First-principles data

At the r²SCAN level, HfNbGaC in P-6m2, #187 shows a bulk modulus of 172 GPa.

At the PET-OMat-S (machine-learned potential) level, FeTi2Te4 in C2/m, #12 shows a bulk modulus of 40 GPa.

According to PET-OMAD-S (machine-learned potential), LaNa3Te3 in R-3 has an energy of formation of -1.06 eV per atom.

At the optB88-vdW level, alpha-tetrathiafulvalene (C6H4S4) in P21/c (at 1.5 GPa) (remark: doubtful) shows a mean electron mass of 1.28 electron masses.

At the PBEsol+SOC level, FeV2InN in P4/mmm, #123 (spins parallel) shows a largest spin moment on one atom of 1.751 μB and a largest orbital moment on one atom, in size of 0.081 μB.

At the SevenNet-l3i5 (machine-learned potential) level, InAl4P4N in Imm2, #44 shows a shear modulus (Hill average) of 39.79 GPa, a Young's modulus (Hill average) of 104.1 GPa, a Poisson's ratio (Hill average) of 0.308, a Vickers hardness (empirical estimate) of 6.009 GPa, a longitudinal speed of sound in a polycrystal of 6.813 km/s and a transverse speed of sound in a polycrystal of 3.590 km/s.

At the MS-PBEl level, Mg3Sb2O8 in Cmce, #64 (remark: doubtful) shows a hole mass (harmonic mean over directions) of 2.469 m_e.

According to r²SCAN, PtAg3 in Pm-3m (at 4 GPa) has a volume of 16.2 Å³ per atom.

According to vdW-DF3-opt2, SnGe3Si6 in R3m, #160 (remark: doubtful: it includes the strain energy of another functional's geometry) has an energy of formation of 0.07 eV per atom.

According to PBEsol, ReFeRhGe in F-43m has an energy of formation of 0.23 eV per atom.

At the HSE06 level, Sr2SnH8 in C2/m, #12 (-1% biaxial strain in the (001) plane) shows a volume of 14.5 Å³ per atom.

According to CAM-B3LYP, Sn3PbO8 in Pm, #6 has an onset of strong absorption (10 per μm) of 5.707 eV, a reflectance at 589 nm of 9.762 %, a refractive index at 589 nm of 1.909, an extinction coefficient at 589 nm of 0.000, a refractive index at 193 nm of 2.262 and an extinction coefficient at 193 nm of 0.373.

At the LDA level, AuSnSb in F-43m, #216 (remark: doubtful) shows a density of states within about 0.2 eV of the Fermi level of 0.309 states/eV per atom.

At the r²SCAN level, V2Ta3Si4 in P21/c shows a density of states within about 0.4 eV of the Fermi level of 0.596 states/eV per atom.

At the LDA level, BaCr2O5 in Pmmn, #59 (remark: doubtful: the gap is so narrow that the bands may be crossed or inverted) shows a theoretical band gap of 0.11 eV.

According to PBEsol, CsK2AsO4 in I-42m, #121 has a shear modulus (Hill average) of 9.90 GPa, a Young's modulus (Hill average) of 27.10 GPa, an elastic constant C11 of 70.75 GPa, an elastic constant C12 of 18.00 GPa and an elastic constant C13 of 26.78 GPa.

According to r²SCAN, CaCo2P2 in I4/mmm, #139 has an energy of formation of -0.86 eV per atom.

According to HSE06+D3, CH4N2Se in P2_12_12, #18 (at 1 GPa) has a theoretical smallest direct gap of 4.118 eV.

At the PBEsol level, Fe3AlGe2 in P6/mmm, #191 (no spin) shows a lattice constant a of 4.956 Å, a lattice constant c of 3.845 Å, a density of 6.898 g/cm³ and a mean distance to the nearest neighbour of 2.410 Å.

At the HSE06@PBE level, β-tin selenide in Cmcm, #63 (+2% uniaxial strain along [001], other dimensions held) shows a theoretical band gap of 0.64 eV. As measured, unstrained SnSe (Pnma) has a band gap of 0.88 eV (polycrystal, 95% dense, UV-Vis-NIR reflectance).

According to r2SCAN+rVV10, LaMnSbO6 in P312 (-1% biaxial strain in the (0001) plane) has a volume of 13.0 Å³ per atom.

According to MN12-SX, Na2PdCl6 (sodium hexachloropalladate(IV)) in R-3, #148 has a theoretical band gap of 2.70 eV.

According to r²SCAN, MgSnBi2 in I-42d has a lattice constant a of 6.730 Å, a lattice constant c of 13.30 Å, a density of 6.186 g/cm³, a mean distance to the nearest neighbour of 2.893 Å, a shortest distance from Mg to its first shell of neighbours of 2.884 Å and a longest distance from Mg to its first shell of neighbours of 2.884 Å.

At the HSE06 level, Pb2Ca2Sb2Se in I4/mmm, #139 shows a density of 5.708 g/cm³, a mean distance to the nearest neighbour of 2.870 Å, a lattice constant a of 5.293 Å, a lattice constant c of 16.97 Å and a mean distance from the Pb site to its first shell of neighbours of 3.038 Å.